DFT results

Q: What does DFT-LDA give for Co₆CrY (space group P4/mmm)?
A: The density of states within about 0.2 eV of the Fermi level is 1.234 states/eV per atom, the spin polarisation near the Fermi level is -5.54 % and the largest spin moment on one atom is 0.225 μB.

Q: What does DFT (PBEsol) give for BaO₆Pt₂Sr (space group P3m1)?
A: The volume is 14.9 Å³/atom.

Task: estimate the DFT (r2SCAN) result for CoRh₈ (space group I4/mmm) (remark: doubtful: it includes the strain energy of another functional's geometry).
Answer: formation energy 0.07 eV/atom

Task: estimate the DFT (PBEsol) result for MnO₃Ti (space group R3c) ((0001) in-plane biaxial strain of -0.8%).
Answer: largest spin moment on one atom 4.029 μB, energy relative to the unstrained cell 1.386 meV/atom and mean in-plane stress, positive in tension -2.408 GPa
In experiments on unstrained MnO3Ti (R3c), the ordered moment is 3.9 μB (for Mn, at 2 K, by neutron diffraction).

Q: What does hybrid DFT (HSE06) give for LuTe (space group P-6m2)?
A: The density of states within about 0.2 eV of the Fermi level is 0.684 states/eV per atom.

Q: What does DFT (r2SCAN) give for CdCl₆RbSb (space group P312) (remark: doubtful)?
A: The mean electron effective mass is 1.27 m_e.

Q: What does PET-OMat-S (machine-learned potential) give for RuScTi (space group P6̄2m) (remark: without LO-TO splitting)?
A: The highest zone-center phonon frequency is 277 cm-1.

Q: What does hybrid DFT (HSE06) give for Ba₂Cl₂O₂Zn (space group C2/m)?
A: The calculated smallest direct gap is 5.668 eV.

Q: What does SevenNet-0 (machine-learned potential) give for Ag₂Br₃Cs (space group Cmcm)?
A: The volume is 37.8 Å³/atom.

Q: What does OFR2 give for AgIn₂Sb (space group Amm2) (remark: doubtful: it includes the strain energy of another functional's geometry)?
A: The formation energy is 0.04 eV/atom.

Task: estimate the rVV10 result for C₈H₃₂N₄O₁₆P₄ (space group I4̄) (external pressure of 1 GPa).
Answer: lowest optical phonon at the zone centre (negative if imaginary) 51.79 cm⁻¹

Task: estimate the DFT (PBEsol) result for Ti3Ru2Ir (space group I4/mmm) (I4/mmm order with 56% unlike pairs).
Answer: formation energy -0.78 eV/atom

Q: What does DFT (r2SCAN) give for TiRhCuSn (space group F-43m)?
A: The lattice constant a is 6.261 Å, the density is 9.013 g/cm³ and the mean distance to the nearest neighbour is 2.711 Å.

Q: What does PET-OMAD-S+D3(BJ) (machine-learned potential) give for Cl₆Li₂Ti (space group P3̄1m)?
A: The lowest optical phonon at the zone centre (negative if imaginary) is 90.73 cm⁻¹.

Task: estimate the TM result for Ag₃Pt₁₂Sn (space group P4/mmm).
Answer: density of states within about 0.4 eV of the Fermi level 0.791 states/eV per atom

Task: estimate the SOGGA result for BrCsO₃U (space group P2₁/m) (uniaxially strained by +3% along [010]).
Answer: mean electronic relative permittivity 3.659 and long-wavelength refractive index (mean over directions) 1.913